First-principles data

Formula, Space group, Functional, ΔHf [eV atom⁻¹], experiment
tetragonal LiMgMn₂GeAs, P4/nmm, r²SCAN, -0.48, -
orthorhombic LiO₃, Imm2, r²SCAN, -0.66, -
cubic ZrOsTe, F4̄3m, r²SCAN, -0.55, -
Ag3Cu3Cd3Sb4S12, R3, r²SCAN, -0.39, -
cubic InTaF₆, Fm3̄m, r2SCAN+rVV10, -3.09, -
trigonal Ni₃ZnGa₂, P3̄m1, r²SCAN, -0.35, -
rhombohedral BiPSe₃, R3c, r²SCAN, -0.18, -
orthorhombic Ag₅Te₄, Pmm2, r²SCAN, -0.02, -
trigonal PbSiAsO₆, P312, r2SCAN+rVV10, -1.85, -
rock-salt ScSb, Fm3̄m, r²SCAN, -1.12, "formation enthalpy -224 kJ/mol (298 K, direct synthesis calorimetry)"
Bi7Pt10O24, P1, GGA-PBEsol, -0.84, -
rhombohedral Y₂Ir₃Al, R3̄m, r²SCAN, -0.98, -
orthorhombic CaNi₂(VO)₂(PO₄)₄, Pmc2₁, r2SCAN+U, -2.37, -
tetragonal ordered In₀.₂₅Ga₀.₅Al₀.₂₅Sb, I4̄2m, r2SCAN+rVV10, -0.20, -
cubic PtHgSb, F4̄3m, r2SCAN+rVV10, -0.17, -
cubic SnO, P4̄3n, r2SCAN+rVV10, -1.35, "SnO (P4/nmm): formation enthalpy -68.4 kcal/mol, or -1.48 eV/atom (single crystal, 298 K)"
Sc8AsSe7, Fm-3m, r²SCAN, -1.80, -
Sc7Ti2TaN10, C2/m, r²SCAN, -2.06, -
BaNb3O6, P-62m, GGA-PBEsol, -2.75, -
orthorhombic CaTiO₃, Pna2₁, r²SCAN, -3.45, CaTiO3 (Pnma): formation enthalpy -1660.6 kJ/mol (298 K)
NaPd3Pb5, P6/mmm, r²SCAN, -0.20, -
10H-SiC, P3m1, r2SCANh, -0.32, "SiC (phase not stated): formation enthalpy -65.3 kJ/mol, or -0.338 eV/atom (298 K, marked uncertain)"
rutile MoO₂, -, r2SCAN+U, -2.05, "formation enthalpy -130 kcal/mol (tetragonal, TiO2 type, 298 K)"
LiSrAl2, Cmcm, r2SCAN+rVV10, -0.17, -